hexagonal CrNb₁₄N₁₅ (space group P6̄2m, hexagonal) by r²SCAN -> volume per atom 11.3 Å³/atom
cubic Ag₃BiFe₄O₁₂ (space group Im3̄, cubic) by r²SCAN -> volume per atom 10.8 Å³/atom
monoclinic Ba₃LaCuAs₄ (space group P2/c, monoclinic) by r²SCAN -> volume per atom 31.6 Å³/atom
orthorhombic Mg₃RuO₅ (space group Pmmm, orthorhombic) by r²SCAN -> volume per atom 12.0 Å³/atom
tetragonal LuCr₂Ga₄ (space group I4/mmm, tetragonal) by r²SCAN -> volume per atom 16.3 Å³/atom
orthorhombic NiFeVO₄ (space group Imma, orthorhombic) by r2SCAN+U -> volume per atom 10.5 Å³/atom
orthorhombic SrPdBi₂ (space group Pmm2, orthorhombic), non-spin-polarized by r²SCAN -> volume per atom 29.8 Å³/atom
orthorhombic W₃Pb (space group Cmcm, orthorhombic) by r²SCAN -> volume per atom 19.8 Å³/atom
monoclinic Ge₂Se₅ (space group C2/c, monoclinic) by r2SCAN+rVV10 -> volume per atom 28.5 Å³/atom
monoclinic KSrGd₂Y₃O₅Cl₆ (space group Cm, monoclinic) by HSE -> volume per atom 23.9 Å³/atom
tetragonal La₆NbNi (space group P4/nmm, tetragonal) by r²SCAN -> volume per atom 32.6 Å³/atom
monoclinic Sr₂MnWO₆ (space group P2₁/c, monoclinic) by HSE -> volume per atom 12.9 Å³/atom; vs measured: volume 12.92 Å³/atom (diffraction)
cubic Ti₃Fe₅Co₄Si₄ (space group Fm3̄m, cubic) by r²SCAN -> volume per atom 11.4 Å³/atom
HfAlC (space group P3) by r²SCAN -> volume per atom 13.8 Å³/atom
FeF3 (space group P63/m) by r2SCAN+U -> volume per atom 13.3 Å³/atom; vs measured: FeF3 (R-3c): volume 12.98 Å³/atom (diffraction)
tetragonal Sr₂B (space group I4/mmm, tetragonal) by r²SCAN -> volume per atom 38.9 Å³/atom